{"compound": "zinc blende GaN", "method": "PET-MAD-S 1.6 (machine-learned potential)", "Hill-averaged shear modulus GH [GPa]": 110.2, "Young's modulus (Voigt–Reuss–Hill average) [GPa]": 276.9, "single-crystal elastic constant C11 [GPa]": 273.8, "single-crystal elastic constant C12 [GPa]": 147.2, "single-crystal elastic constant C44 [GPa]": 159.8, "Poisson's ratio (Hill)": 0.256, "measured": "C11 = 285 GPa (4.7 K, picosecond acoustics); GaN (F-43m): Young's modulus = 293 GPa (film, Berkovich nanoindentation), C12 = 149 GPa (film, 515 nm, 295 K, surface Brillouin scattering), C44 = 157.7 GPa (film, 515 nm, 295 K, surface Brillouin scattering); GaN (P63mc): shear modulus = 123 GPa (isotropic average of measured elastic constants), Poisson's ratio = 0.23 (biaxial strain, survey of literature data, x-ray lattice strain)"}
{"compound": "As2Mg2Zn", "space_group": "P3m1", "method": "HSE06+BSE", "median optical transition energy E_med [eV]": 3.501}
{"compound": "CdCoInNi", "space_group": "F-43m", "method": "PBEsol+DMFT", "remark": "not the ground state", "maximum PM-phase persistent d-shell moment [μB]": 0.537, "largest instantaneous d-shell moment m_inst [μB]": 1.438, "quasiparticle mass enhancement 1/Z": 1.855}
{"compound": "Zr2SiGe3", "space_group": "Amm2", "method": "GGA-PBEsol", "E_form [eV atom⁻¹]": -0.43}
{"compound": "MgYCuP2", "space_group": "P3m1", "method": "GGA-PBEsol", "atomic volume [Å^3/atom]": 18.4}
{"compound": "Al3CuScTi", "space_group": "P3m1", "system": "1/1 SL", "method": "MACE-MPA-0 (machine-learned potential)", "atomic volume [Å^3/atom]": 16.3}
{"compound": "MoNi3Pd4", "space_group": "P-4m2", "method": "r²SCAN+rVV10", "remark": "doubtful: it includes the strain energy of another functional's geometry", "E_form [eV atom⁻¹]": 0.06}
{"compound": "AsIn4P2Sb", "space_group": "I-4", "method": "HSE06", "E_form [eV atom⁻¹]": -0.29}
{"compound": "HfTe8Ti2Zr", "space_group": "P2/m", "system": "1/1 SL", "method": "OFR2", "remark": "doubtful: it includes the strain energy of another functional's geometry", "E_form [eV atom⁻¹]": -0.86}
{"compound": "IrPbSn", "space_group": "P4/mmm", "system": "2/2 SL", "method": "rSCAN", "electronic DOS in a window of about ±0.4 eV centered on the Fermi energy [states/eV per atom]": 0.423}
{"compound": "Hf2Si4TiZr", "space_group": "Pm", "method": "GGA-PBEsol", "calculated band-gap energy [eV]": 0.00}
{"compound": "Al2Ta", "space_group": "Pnma", "method": "r²SCAN", "calculated band-gap energy [eV]": 0.00}